Calculations on Mn2FeAsO7 (Cm) with PBE+U yield a largest spin moment on one atom of 4.250 μB.
Calculations on NiO (No. 166) with PBE+U yield a largest spin moment on one atom of 1.710 μB. In experiments on it, the ordered moment is 2 μB (rhombohedral, for Ni, neutron diffraction).
With PBE+U, we obtain for Rb$_{2}$MnSnO$_{3}$ (No. 62) a largest spin moment on one atom of 4.480 μB.
Calculations on Li$_{2}$Ni$_{3}$GaO$_{6}$ (No. 5) with r2SCAN yield a largest spin moment on one atom of 1.620 μB.
Calculations on YMn2O4 (C2/c) with PBE+U (remark: not the ground state) yield a largest spin moment on one atom of 4.579 μB.
Calculations on NiZnSiO$_{4}$ (No. 62) with r2SCAN yield a largest spin moment on one atom of 1.700 μB.
With LDA, we obtain for CrN (No. 139) (biaxial ε$_{∥}$ = +2.4%, (001) plane) a largest spin moment on one atom of 1.652 μB, an energy relative to the unstrained cell of 20.45 meV/atom and a mean in-plane stress, positive in tension of 15.96 GPa. In the lab, unstrained CrN (phase not stated) shows an ordered moment of 2.4 μB (for Cr, 77 K).
With PW91, we obtain for thiospinel Sc$_{2}$MnS$_{4}$ a largest spin moment on one atom of 4.187 μB. As measured, it has an ordered moment of 5.27 μB (cubic spinel, single crystal, for Mn, 1.38 K, single-crystal neutron diffraction refinement).
With PBE+U, we obtain for CaV$_{2}$Al$_{2}$O$_{7}$ (No. 15) a largest spin moment on one atom of 1.880 μB.
Calculations on Ba$_{3}$Mn$_{2}$O$_{8}$ (No. 166) (uniaxial [0001] strain of +1.5%) with RPBE yield a largest spin moment on one atom of 1.586 μB.
With r2SCAN, we obtain for a sheet of Mn2SbPSe6 a largest spin moment on one atom of 3.925 μB.
Calculations on MnVAlO$_{4}$ (No. 74) with r2SCAN yield a largest spin moment on one atom of 4.460 μB.